Computed values

crystal & space group & case & functional & remark & result & experiment \\
\hline
lanthanum hexaboride & Pm$\bar{3}$m & - & GGA-PBE & - & volume 10.2 Å³ per atom & volume 10.26 Å³/atom (diffraction) \\
β-cristobalite silica & I$\bar{4}$2d & -4.5% (110) biaxial strain & GGA-PBEsol & - & longitudinal speed of sound in a polycrystal 5.080 km/s; transverse speed of sound in a polycrystal 3.221 km/s; elastic Debye temperature 438.8 K & unstrained SiO2 (P3121): Debye temperature 567 K (from elastic constants, from Voigt-Reuss-Hill speeds of measured elastic constants); unstrained SiO2 (amorphous): transverse speed of sound 3.764 km/s (293 K); unstrained SiO2 (quartz, P3121): longitudinal speed of sound 5.74 km/s (303 K) \\
As1 Mg1 Na1 & P4/nmm & +2% biaxial strain parallel to (001), zero out-of-plane strain & GGA-PBEsol & - & mean distance to the nearest neighbour 2.796 Å; shortest distance from Na to its first shell of neighbours 2.983 Å; longest distance from Na to its first shell of neighbours 3.682 Å & - \\
C2 Mo2 N1 Ta1 & P$\bar{3}$m1 & with the lattice vectors of Hf$_{2}$TaC$_{2}$N & GGA-PBEsol & - & density of states within about 0.2 eV of the Fermi level 0.589 states/eV per atom; Drude plasma energy (mean over directions) 5.242 eV; Drude plasma energy (in the basal plane) 5.713 eV; Drude plasma energy (along c) 4.142 eV; resistivity times mean free path, ρλ (mean over directions) 8.733 10⁻¹⁶ Ω m²; resistivity times mean free path, ρλ (in the basal plane) 7.324 10⁻¹⁶ Ω m² & - \\
rock salt lead selenide & Fm$\bar{3}$m & +2.25% (001) biaxial strain & GGA-PBE & - & electron effective mass 0.13 electron masses & unstrained PbSe (Fm-3m): electron mass 0.07 m_e (300 K) \\
hexagonal sodium antimonide & P6$_{3}$/mmc & - & GGA-PBEsol & - & volume 28.8 Å³ per atom & volume 29.48 Å³/atom (diffraction) \\
IrRu5 & P-6m2 & - & LDA & - & volume 13.3 Å³ per atom & - \\
Mo2 Nb1 Pt1 & P4$_{2}$/mmc & - & PET-MAD-S 1.6 (machine-learned potential) & - & volume 16.1 Å³ per atom & - \\
infinite-layer CaCuO$_{2}$ & - & 20 GPa & GGA-PBEsol & - & change in volume -11.73 % & - \\
RhAgCu2 & P4/mmm & - & GGA-PBEsol & without LO-TO splitting & highest zone-center phonon 246 cm⁻¹ & - \\
palladium ditelluride & P$\bar{3}$m1 & 2 GPa & GGA-PBEsol & - & volume 23.2 Å³ per atom & PdTe2 (P-3m1) at ambient pressure: volume 23.90 Å³/atom (113 K, diffraction) \\
zinc blende aluminum arsenide & - & 0.5 GPa & GW (G0W0 from PBE) & - & calculated smallest direct gap 3.014 eV & AlAs (zincblende, F-43m) at ambient pressure: smallest direct gap 3.03 eV (300 K, excitonic gap, photoluminescence) \\
gamma-CuTi-type TiAg & - & - & MACE-MPA-0 (machine-learned potential) & - & volume 17.6 Å³ per atom & TiAg (P4/mmm): volume 17.17 Å³/atom (diffraction) \\
NaLi2Sb & Fm-3m & - & PET-OMAD-S (machine-learned potential) & - & formation energy -0.59 eV per atom & - \\
L12 Ag$_{3}$In & - & - & GGA-PBEsol & - & density of states within about 0.2 eV of the Fermi level 0.290 states/eV per atom; mean Fermi velocity 12.45 10⁵ m/s; Drude plasma energy (mean over directions) 8.427 eV; resistivity times mean free path, ρλ (mean over directions) 9.086 10⁻¹⁶ Ω m² & - \\
AlH3 & R-3c & +0.75% biaxial strain in the (0001) plane & HSE06@PBE & - & calculated smallest direct gap 3.751 eV & unstrained AlH3 (R-3c): optical gap 3.72 eV (powder, UV-vis diffuse reflectance absorption edge) \\
rock salt strontium selenide & - & 6 GPa & GGA-PBEsol & - & mean lattice thermal conductivity at 300 K 28.29 W/(m K); mean lattice thermal conductivity at 300 K with a single isotope of each element 30.42 W/(m K) & - \\
magnesium silicide & Fm$\bar{3}$m & +1.2% axial strain in the [111] direction & rSCAN & - & volume 21.2 Å³ per atom & unstrained Mg2Si (Fm-3m): volume 21.22 Å³/atom (diffraction) \\
B1 niobium carbide & - & +1% (001) biaxial strain & r²SCAN & - & density of states within about 0.2 eV of the Fermi level 0.360 states/eV per atom; mean Fermi velocity 8.347 10⁵ m/s; Drude plasma energy (mean over directions) 7.562 eV; Drude plasma energy (in the basal plane) 7.558 eV; Drude plasma energy (along c) 7.572 eV; resistivity times mean free path, ρλ (mean over directions) 7.231 10⁻¹⁶ Ω m² & - \\
delafossite ScCuO$_{2}$ & R$\bar{3}$m & 7.5 GPa & rigid-ion Morse (force field) & - & volume 12.1 Å³ per atom & ScCuO2 (R-3m) at ambient pressure: volume 12.75 Å³/atom (diffraction) \\
B1 C2 Sc2 & I4/mmm & - & GGA-PBEsol & - & volume 11.5 Å³ per atom & - \\
Be1 Cd1 Te3 Zn1 & P3m1 & - & PBEsol+D3(BJ) & - & electron effective mass 0.11 electron masses & - \\
Ga2 Y1 & P6/mmm & 2 GPa & PET-OMat-S (machine-learned potential) & - & volume 20.5 Å³ per atom & Ga2 Y1 (P6/mmm) at ambient pressure: volume 21.10 Å³/atom (diffraction) \\
InGaNAs & P3m1 & - & GGA-PBEsol & - & formation energy 0.18 eV per atom & - \\